Simulation summary

Calculations on BTO (Amm2) with GW (G0W0 from PBE) yield a calculated E_g^dir of 4.037 eV. As measured, BaTiO3 (P4mm) has a smallest direct gap of 3.05 eV (298 K, optical absorption). With PBE0@PBE, we obtain for AlGa2P3 (Imm2) (at 8 GPa) a calculated E_g^dir of 3.180 eV. Calculations on rhombohedral perovskite lanthanum gallate with revTPSS yield a calculated E_g^dir of 3.567 eV. Experimentally, LaGaO3 (Pnma) has a band gap of 4.4 eV. With PBE+D3(BJ), we obtain for InGa3Se2S2 (P3m1) (+3.6% biaxial strain in the (10-10) plane, other dimensions held) a calculated E_g^dir of 0.639 eV. With PBE0, we obtain for ordered Si0.5Ge0.375Sn0.125 (Cm) (+2.4% uniaxial strain along [010]) a calculated E_g^dir of 1.431 eV. With HSE06@PBE, we obtain for cubic BaSnO3 (Pm-3m) (+1.5% biaxial strain in the (111) plane) a calculated E_g^dir of 2.560 eV. Experiment gives unstrained BaSnO3 (cubic perovskite, Pm-3m) a smallest direct gap of 3.1 eV (single crystal, optical transmission). With PBE0, we obtain for Ti2Pt2GeSi (R3m) (+1% biaxial strain in the (11-20) plane) a calculated E_g^dir of 2.665 eV. With WC, we obtain for defect chalcopyrite HgAl2Se4 (+3% biaxial strain in the (110) plane, other dimensions held) a calculated E_g^dir of 1.248 eV.